## TiAgZnSn [P4mm]
PET-OMAD-S (machine-learned potential) results
volume: 17 Å³/atom

## Ca<sub>2</sub>SSe [R-3m], -1.5% uniaxial strain parallel to [0001]
hybrid DFT (HSE06) results
computed band gap: 3.1 eV

## Nb<sub>3</sub>SnS<sub>7</sub>Se [P3m1]
BEEF-vdW results
volume: 22 Å³/atom

## KLaO<sub>2</sub> [R-3m], pressure: 2.5 GPa
AM05 results
volume: 18 Å³/atom
observed: KLaO2 (R-3m) at ambient pressure: volume = 18.49 Å³/atom (diffraction)

## In<sub>2</sub>Ga<sub>2</sub>S<sub>3</sub>Se [P3m1], pressure: 1.5 GPa
rVV10 results
lowest optical phonon at the zone centre (negative if imaginary): 24.67 cm⁻¹

## InYSn<sub>2</sub> [P4/mmm]
DFT (r2SCAN) results
volume: 25 Å³/atom

## Mn<sub>2</sub>Ru<sub>4</sub>Al<sub>3</sub>In<sub>3</sub> [I4/mmm], cell parameters taken from Mn<sub>2</sub>Fe<sub>4</sub>Al<sub>3</sub>In<sub>3</sub>
hybrid DFT (HSE06) results
computed band gap: 0.0 eV

## LuIn6GaN8 [P3m1]
PET-OMAD-S (machine-learned potential) results
shear modulus (Hill average): 51.15 GPa
Young's modulus (Hill average): 136.2 GPa
elastic constant C11: 207.6 GPa
elastic constant C12: 102.6 GPa
elastic constant C13: 92.49 GPa
elastic constant C33: 220.6 GPa

## SrZnO<sub>2</sub> [Cmcm]
optB88-vdW results
volume: 14 Å³/atom
observed: SrZnO2 (Pnma): volume = 13.90 Å³/atom (diffraction)

## Sr2Ru4Ge2AsP [Amm2]
MACE-MPA-0 (machine-learned potential) results
transverse speed of sound in a polycrystal: 2.600 km/s
elastic Debye temperature: 318.1 K

## Ti3C2 [P-3m1]
r2SCAN+SOC results
volume: 12 Å³/atom

## YScAu<sub>2</sub>Ge<sub>2</sub> [P3m1], biaxially strained by +1.6% in the (0001) plane
DFT-PBEsol results
volume: 20 Å³/atom